Computed values

1. NaK$_2$H$_2$F (space group Cm), (001)-plane biaxial strain: -2.4%: r2SCAN+D3(BJ) mean electronic relative permittivity 2.434, long-wavelength refractive index (mean over directions) 1.560
2. NiTeSe$_4$ (space group P-1): rVV10 volume 23.8 Å³ per atom
3. MoNbSe$_3$Te (space group P3m1): rVV10 elastic constant C33 55.95 GPa, elastic constant C44 9.84 GPa, Poisson's ratio (Hill average) 0.278
4. BiCa (space group P6$_3$/mmc), biaxially strained by +1.6% in the (0001) plane, cell otherwise fixed: DFT (PBEsol) density of states within about 0.2 eV of the Fermi level 0.346 states/eV per atom, mean Fermi velocity 7.525 10⁵ m/s, mean in-plane stress, positive in tension 1.288 GPa
5. ZrLiNaF$_6$ (space group P312): DFT (PBEsol) formation energy -3.37 eV per atom
6. cuprous aluminum chloride (space group I-4): hybrid DFT (HSE06) volume 27.4 Å³ per atom; vs experimental value: CuAlCl4 (Pna21): volume 25.06 Å³/atom (293 K, diffraction)
7. Si$_7$Ge$_9$ (space group P3m1), +2.4% uniaxial strain parallel to [0001]: DFT (r2SCAN) lattice constant a 3.908 Å, lattice constant c 26.50 Å, density 4.028 g/cm³, mean distance to the nearest neighbour 2.411 Å, shortest distance from Si to its first shell of neighbours 2.391 Å, longest distance from Si to its first shell of neighbours 2.456 Å
8. AgCoTe$_4$ (space group P2/m): BLYP calculated band gap 0.00 eV
9. PtCuAl (space group Imm2): EAM (force field) (remark: doubtful: it relaxed to a cell whose proportions differ from the given one's by over 8%) shear modulus (Hill average) 46.77 GPa, Young's modulus (Hill average) 127.8 GPa, Poisson's ratio (Hill average) 0.366, longitudinal speed of sound in a polycrystal 4.397 km/s, transverse speed of sound in a polycrystal 2.019 km/s, elastic Debye temperature 282.5 K
10. InScN$_2$ (space group Pmmn), under 6 GPa: DFT (r2SCAN) volume 11.7 Å³ per atom
11. GaB$_2$N$_2$Sb (space group P3m1): rVV10 density of states within about 0.4 eV of the Fermi level 0.189 states/eV per atom
12. β-cristobalite silicon dioxide (space group I-42d), (110)-plane biaxial strain: +3%: GW (G0W0@PBE) calculated band gap 8.67 eV; vs experimental value: unstrained SiO2 (phase not stated): band gap 9.0 eV (indirect)
13. Cd$_2$Pb$_4$Se$_5$Te (space group P-3m1), (0001)-plane biaxial strain: +0.75%: r2SCAN+SOC energy relative to the unstrained cell 0.782 meV/atom, mean in-plane stress, positive in tension 0.592 GPa
14. Ca3AsBrCl2 (space group P4/mmm), on the lattice of Ca3SbBrCl2: DFT (r2SCAN) lowest optical phonon at the zone centre (negative if imaginary) 44.67 cm⁻¹, mean electronic relative permittivity 4.048, long-wavelength refractive index (mean over directions) 2.012, birefringence (extraordinary less ordinary index) -0.043
15. tetradymite (Bi$_2$Te$_2$S), -2% uniaxial strain parallel to [11-20]: hybrid DFT (HSE06) calculated band gap 0.81 eV; vs experimental value: unstrained Bi2Te2S (R-3m): band gap 0.22 eV (polycrystal, from the Seebeck coefficient against temperature)
16. AgCdTi$_4$ (space group P4/mmm): DFT (PBEsol) density of states within about 0.2 eV of the Fermi level 0.766 states/eV per atom, shear modulus (Hill average) 44.33 GPa, Young's modulus (Hill average) 117.4 GPa, elastic constant C11 204.3 GPa, elastic constant C12 34.00 GPa, elastic constant C13 91.04 GPa